Experiment gives YAl2 (Fd-3m) a bulk modulus of 80 GPa.
Q: What does rev-vdW-DF2 give for C15 yttrium dialuminide?
A: The incompressibility is 80 GPa.

Q: What does GGA-PBE give for PdAl2 in Fm-3m?
A: The incompressibility is 110 GPa.

Task: estimate the r²SCAN+D3(BJ) result for SiCl₃ in C2/m, No. 12 (remark: without LO-TO splitting).
Answer: top zone-centre optical mode 620 1/cm

Q: What does PBEsol+D3 give for cubic cesium cadmium trichloride in Pm3̄m, No. 221?
A: The G_Hill is 18.72 GPa, the Young's modulus (Voigt–Reuss–Hill average) is 48.50 GPa, the elastic stiffness coefficient c11 is 73.35 GPa, the elastic stiffness coefficient c12 is 22.59 GPa and the elastic stiffness coefficient c44 is 15.24 GPa.

Q: What does HSE06 give for Hf3TiO8 in C222?
A: The theoretical electronic band gap is 4.69 eV.

In the lab, YNbO4 (monoclinic fergusonite, C2/c) at ambient pressure shows a band gap of 4.55 eV (powder, UV-vis diffuse reflectance).
Task: estimate the r²SCAN result for fergusonite yttrium orthoniobate (at 5 GPa).
Answer: theoretical electronic band gap 4.10 eV

Task: estimate the PET-OMat-S (machine-learned potential) result for MoCoSiGe in Pmm2, No. 25.
Answer: volume 13.3 Å3/atom

Q: What does EAM (force field) give for Ta6PtPd in P4/mmm?
A: The volume is 17.9 Å3/atom.

Task: estimate the PET-MAD-S 1.6 (machine-learned potential) result for indium(II) telluride in C2/m, No. 12 (remark: doubtful: it includes the strain energy of another functional's geometry).
Answer: ΔE (vs. R3m phase) 65.09 meV per atom

Q: What does PET-MAD-S 1.6 (machine-learned potential) give for Pd₂Na in P6₃/mmc, No. 194 (-2.4% biaxial strain in the (0001) plane)?
A: The volume is 17.2 Å3/atom.

Q: What does MACE-MPA-0+D3(BJ) (machine-learned potential) give for anhydrous lithium hydroxide in P4/nmm, No. 129 (+0.75% uniaxial strain along [100])?
A: The E(ε) − E(0) is 0.073 meV per atom and the σ (uniaxial, tension positive) is 0.362 GPa.

Task: estimate the GGA-PBE result for SrPtAs in P6₃/mmc, No. 194 (-3.6% uniaxial strain along [1-100]) (remark: without LO-TO splitting).
Answer: top zone-centre optical mode 222 1/cm